Simulation summary

δ-Al3Ni2 [P-3m1], +0.75% shear strain between [1-100] and [0001] / hybrid DFT (HSE06) / computed band gap Eg 0.0 eV
Al7As4Sb3 [#146], uniaxially strained by +0.8% along [0001] / hybrid DFT (HSE06) / computed band gap Eg 1.9 eV; vs expt.: Al7As4Sb3 (alloy, F-43m): band gap 1.64 eV (film, photocurrent spectrum)
Na2LaInSe4 [#10] / r2SCAN-L / computed band gap Eg 0.9 eV
CdHgZn2S4 [#40] / DFT (PBEsol) / computed band gap Eg 0.9 eV
C15Bi2O15W3 [P-1] / DFT-LDA / computed band gap Eg 2.0 eV
NbMoCr2N2 [#99], -0.5% (001) biaxial strain / WC / computed band gap Eg 0.0 eV
3R-molybdenum diselenide [#160] / HSE12 / computed band gap Eg 1.7 eV; vs expt.: MoSe2 (R3m): optical gap 1.54 eV (nanostructure, 1 layer, photoluminescence)
Pu2Rh2In [P4/mbm], +2.4% uniaxial strain along [100] / hybrid DFT (HSE06) / computed band gap Eg 0.0 eV
Fe6Co [#166] / rVV10 / computed band gap Eg 0.0 eV
In3Al2N5 [#12] / hybrid DFT (HSE06) / computed band gap Eg 2.4 eV; vs expt.: Al0.40In0.60N (alloy, P63mc): optical gap 2.3 eV (film, 298 K, apparent gap, high residual carrier concentration, optical transmittance)
InHBr2 [#140] / hybrid DFT (HSE06) / computed band gap Eg 2.3 eV
Zr4Co3NiSi4 [#6] / DFT (r2SCAN) / computed band gap Eg 0.0 eV